{"formula": "rhombohedral Ga₂AlB₂As₅(11-20) slab", "sg": "#160", "case": "5.6 Å thick film", "xc": "PET-OMAD-S (machine-learned potential)", "γ_surf [J/m2]": 0.58}
{"formula": "rhombohedral BaLa₃(11-20) slab", "sg": "#166", "case": "11.2 Å thick film", "xc": "MS-B86bl", "workfunction [eV]": 2.37}
{"formula": "rhombohedral Mg₂Pb₂SnS₅", "sg": "#160", "case": "neutral point defect V_S (site 5 of 5), 30 atoms per supercell", "xc": "SOGGA", "calculated widest band gap in the vicinity of the Fermi level [eV]": 0.375, "calculated occupied-unoccupied gap [eV]": 0.375}
{"formula": "tetragonal BaZn₂Si₂(100) slab", "sg": "#139", "case": "6.7 Å thick film", "xc": "DFT (r2SCAN)", "mean distance to the closest neighbouring atom [Å]": 2.654, "geometric slab thickness excluding atomic radii [Å]": 4.607, "smallest interatomic separation [Å]": 2.409}
{"formula": "cubic Hf₃VC₄", "sg": "#221", "case": "point defect Y_Hf, sublattice concentration 1/12", "xc": "DFT-PBEsol", "ΔE_sub [eV]": 2.13}
{"formula": "zinc-blende SiGe", "sg": "#216", "case": "point defect Na_Si, sublattice concentration 1/27", "xc": "hybrid DFT (HSE06)", "max. atomic spin moment ms [Bohr magnetons]": 0.117}
{"formula": "tetragonal CuPS₃", "sg": "#136", "case": "point defect Pt_Cu, x_Pt = 25%", "xc": "DFT (r2SCAN)", "calculated widest band gap in the vicinity of the Fermi level [eV]": 0.847, "calculated occupied-unoccupied gap [eV]": 0.000, "measured": "undoped CuPS3 (P42/mnm): band gap = 2.2 eV (298 K, UV-vis diffuse reflectance)"}
{"formula": "tetragonal Ca₆HfSe₆S₂", "sg": "#139", "xc": "DFT (r2SCAN)", "volume per atom [Å³ per atom]": 26.5}
{"formula": "monoclinic Mg₅CdS₆(010) slab", "sg": "#12", "case": "16.6 Å thick film", "xc": "DFT (r2SCAN)", "γ_surf [J/m2]": 1.01}
{"formula": "tetragonal La₂TiIr₄Ge₃", "sg": "#115", "case": "neutral point defect Hᵢ, vs. pure elements, 30 atoms/cell", "xc": "hybrid DFT (HSE06)", "remark": "doubtful: it includes the strain energy of another functional's geometry", "defect formation energy [eV]": -0.24}
{"formula": "orthorhombic SrScAgSe₃", "sg": "#63", "xc": "DFT-PBEsol", "formation enthalpy [eV per atom]": -1.41}
{"formula": "cubic BaSiF₆(110) slab", "sg": "#225", "case": "9.0 Å thick film", "xc": "r²SCAN-L", "ionization potential [eV]": 7.10}
{"formula": "monoclinic Cs₄Pb₄I₉Br₃", "sg": "#6", "xc": "hybrid DFT (HSE06)", "average Br nearest-neighbor distance [Å]": 3.105, "average I nearest-neighbor distance [Å]": 3.185}
{"formula": "Sc3Mn2PdGe3", "sg": "Amm2", "xc": "DFT-PBEsol", "remark": "not the ground state", "volume per atom [Å³ per atom]": 16.0}
{"formula": "hexagonal ZrTi₅(10-10) slab", "sg": "#189", "case": "13.3 Å thick film", "xc": "BEEF-vdW", "workfunction [eV]": 3.41}
{"formula": "rhombohedral Ca₂Pd₃Si", "sg": "#166", "case": "point defect Ga_Si, sublattice concentration 1/4", "xc": "DFT-PBEsol", "density of states N(E) averaged over approximately EF ± 0.4 eV [states/eV per atom]": 0.354}
{"formula": "RhSn2", "sg": "I4/mcm", "case": "Re substituting for Sn, 1 in 16", "xc": "DFT (r2SCAN)", "lattice constant a [Å]": 6.398, "lattice constant c [Å]": 5.683, "mean dopant-site bond length (CN = 15) [Å]": 3.175, "relative change in mean atomic volume [%]": -1.631}
{"formula": "rhombohedral ScFe₆Ge₄", "sg": "#166", "xc": "PET-OMat-S (machine-learned potential)", "remark": "not the ground state", "C44 [GPa]": 39.12, "ν_VRH": 0.292, "longitudinal sound speed in the polycrystalline material [km s⁻¹]": 5.274, "isotropic aggregate VS [km s⁻¹]": 2.859, "Debye temperature (elastic) [K]": 399.3}
{"formula": "orthorhombic BeGeN₂(010) slab", "sg": "#33", "case": "14.8 Å thick film", "xc": "DFT (r2SCAN)", "ionization potential [eV]": 6.26}
{"formula": "Zr2V3Cr", "sg": "R-3m", "case": "Hf substituting for Zr, 1 in 8", "xc": "r²SCAN+SOC", "density of states N(E) averaged over approximately EF ± 0.4 eV [states/eV per atom]": 1.312}
{"formula": "rhombohedral GeSb₂Se₄", "sg": "#160", "case": "neutral point defect Sbᵢ, vs. pure elements, 28 atoms/cell", "xc": "PET-OMAD-S (machine-learned potential)", "remark": "doubtful: it includes the strain energy of another functional's geometry", "defect formation energy [eV]": 1.47}
{"formula": "Zn2AlGa3Se4S4", "sg": "P222", "xc": "DFT-PBEsol", "average bond length from Al to its 4 closest atoms [Å]": 2.289}
{"formula": "tetragonal TaNb₄(001) slab", "sg": "#87", "case": "9.8 Å thick film", "xc": "r²SCAN+D3(BJ)-ATM", "calculated E_gap [eV]": 0.00}
{"formula": "monoclinic Ru₂Ni₆SiGe₃", "sg": "#6", "xc": "DFT (r2SCAN)", "volume per atom [Å³ per atom]": 12.1}